Formula; Symmetry; System; Functional; Remark; Result; observed
Ba3ZrHf2O9; P4/mmm; -; GGA-PBEsol; -; mean electron mass 0.51 m_e; -
6H-SiC; P63mc; +1% uniaxial strain along [11-20]; HSE06@PBE; -; calculated band gap 2.83 eV; unstrained SiC (6H, P63mc): band gap 2.86 eV (298 K, indirect)
IrCo3GeSi3; R3; P = 1.5 GPa; GGA-PBEsol; -; volume 11.5 Å³/atom; -
argentic oxide; P42/mmc; +1.5% (001) biaxial strain; DFT-LDA; -; "density of states within about 0.2 eV of the Fermi level 0.427 states/eV per atom; mean Fermi velocity 3.722 10⁵ m/s; energy relative to the unstrained cell 1.911 meV/atom; mean in-plane stress, positive in tension 1.680 GPa"; -
ScTaSe2Te2; P-6m2; -; PBE+D3(BJ); -; volume 24.7 Å³/atom; -
CoAg; R-3m; -; EAM (force field); -; volume 14.3 Å³/atom; -
Co3InO6; R3; -; GGA-PBEsol; -; volume 9.3 Å³/atom; -
Sc2InGaO6; Cm; -; GGA-PBEsol; -; "shortest distance from Ga to its first shell of neighbours 1.883 Å; longest distance from Ga to its first shell of neighbours 2.306 Å"; -
HfTi4Nb2N7; R3m; -; GGA-PBEsol; doubtful: it includes the strain energy of another functional's geometry; energy of formation -1.69 eV/atom; -
YGaAlN3; P21; +1.6% uniaxial strain parallel to [010]; GGA-PBE; -; volume 13.2 Å³/atom; -
PtNi3Si4; Pm; -0.5% (100) biaxial strain; GGA-PBE; -; calculated band gap 0.00 eV; -
rock-salt SrO; Fm-3m; -; HSE; -; calculated band gap 4.77 eV; band gap 5.7 eV
nickel monosilicide; Fm-3m; -; DFT-LDA; -; energy of formation 0.03 eV/atom; NiSi (Pnma): formation enthalpy -20.6 kcal/mol (298 K)
Ba4InNbO8; C2/m; +3% (100) biaxial strain; r²SCAN; -; "longest distance from In to its first shell of neighbours 2.322 Å; strain normal to the (100) plane -2.246 %"; -
Li2NbTaO6; R-3; ordered, space group R-3, 0% unlike pairs; revPBE; doubtful: it includes the strain energy of another functional's geometry; energy relative to the R3 order -1.617 meV/atom; -
Ga7AlAs8; Cm; -; GGA-PBE; -; "shortest distance from Ga to its first shell of neighbours 2.496 Å; longest distance from Ga to its first shell of neighbours 2.499 Å"; -
Sb2Se2Te; R-3m; uniaxial [1-100] strain of -1.5%, laterally clamped; LDA (VWN); doubtful: the gap is so narrow that the bands may be crossed or inverted; calculated band gap 0.03 eV; -
wurtzite aluminium nitride; -; -; B3PW91; -; calculated band gap 5.91 eV; band gap 6.2 eV (wurtzite, 298 K)
Hg2PBr; P3m1; -; GGA-PBEsol; -; calculated band gap 0.00 eV; -
BaSrSnTiO6; Pmm2; -; SevenNet-l3i5 (machine-learned potential); -; bulk modulus 133 GPa; -
hcp strontium; -; -; GGA-PBEsol; doubtful; "mean Fermi velocity 2.440 10⁵ m/s; Drude plasma energy (in the basal plane) 1.904 eV"; -
hexagonal tungsten mononitride; P-6m2; -0.75% (0001) biaxial strain; PET-OMAD-S (machine-learned potential); -; "energy relative to the unstrained cell 1.792 meV/atom; mean in-plane stress, positive in tension -3.841 GPa"; -
Al12P6BiSb4As; Cm; -; GGA-PBEsol; -; mean distance from the Al site to its 4 nearest neighbours 2.512 Å; -
SnGeTe2; Cm; -; PET-OMat-S (machine-learned potential); -; lowest optical phonon at the zone centre (negative if imaginary) 65.08 cm⁻¹; -